Computed values

NaLiBeGeSe4 (I-4), uniaxially strained by -0.5% along [001] by revTPSS => hole eff. mass (directional harmonic avg.) 0.661 m0, ΔE vs. the undeformed cell 0.051 meV atom⁻¹, longitudinal stress in uniaxial tension (+) or compression (−) -0.064 GPa
Cs4Li2PBi (Amm2) by GGA-PBEsol (remark: doubtful) => hole eff. mass (directional harmonic avg.) 1.263 m0
LiScO2 (R-3m) by r²SCAN (remark: doubtful) => hole eff. mass (directional harmonic avg.) 1.175 m0
MgIn2Se2Te2 (C2) by r²SCAN (remark: doubtful) => hole eff. mass (directional harmonic avg.) 0.331 m0
GeH3BCl5PSi (P2_1/m), at 1 GPa by LDA (remark: doubtful) => hole eff. mass (directional harmonic avg.) 1.652 m0
delafossite CuAlO2 (R-3m) by HSE (remark: doubtful) => hole eff. mass (directional harmonic avg.) 2.952 m0; vs lab value: hole mass = 0.9 m_e (delafossite 3R, single crystal, in the basal plane, 300 K, ARPES)
Rb2AgTlF6 (C2/m), -1% uniaxial strain along [100] by r²SCAN (remark: doubtful) => hole eff. mass (directional harmonic avg.) 1.963 m0
ordered InO3Br0.5Cl0.5 (R3m) by GGA-PBEsol => hole eff. mass (directional harmonic avg.) 2.061 m0, shear modulus (VRH average) 8.51 GPa, aggregate Young's modulus Y (VRH) 21.92 GPa, C11 41.40 GPa, C12 18.83 GPa
C10H6Tl2F4N4 (C2/m), at 2 GPa by r2SCAN+D3(BJ) (remark: doubtful) => hole eff. mass (directional harmonic avg.) 2.214 m0
KGeBiI6 (P312) by GGA-PBEsol (remark: doubtful) => hole eff. mass (directional harmonic avg.) 3.310 m0
MgGeO3 (P21/m), -3% uniaxial strain along [010] by r²SCAN => hole eff. mass (directional harmonic avg.) 3.166 m0
SrAuO2 (C2/m), uniaxially strained by -1% along [010] by mBJ => hole eff. mass (directional harmonic avg.) 0.847 m0